Simulation summary

Q: What does r²SCAN give for FeNb4Ta5 (P4/mmm)?
A: The bulk modulus is 187 GPa.

Q: What does r²SCAN give for Pt9Ta2Sc (P4/mmm)?
A: The bulk modulus is 257 GPa.

Q: What does r2SCAN+rVV10 give for C12H14AgN3O3S (Pc)?
A: The bulk modulus is 21 GPa.

Q: What does r²SCAN give for TbAsS (Pnma)?
A: The bulk modulus is 90 GPa.

Q: What does r²SCAN give for Al2GaAg (R-3m)?
A: The bulk modulus is 88 GPa.

Task: estimate the r²SCAN result for AlAu6Sr2Si (R-3m).
Answer: bulk modulus 84 GPa

Q: What does r2SCAN+rVV10 give for Ga2S3 (I41md)?
A: The bulk modulus is 35 GPa.
Experimentally, Ga2S3 (Cc) has a bulk modulus of 49 GPa (powder, high-pressure X-ray diffraction data of Lai et al.).

Task: estimate the r²SCAN result for Ga2La2Ge (Cmcm).
Answer: bulk modulus 69 GPa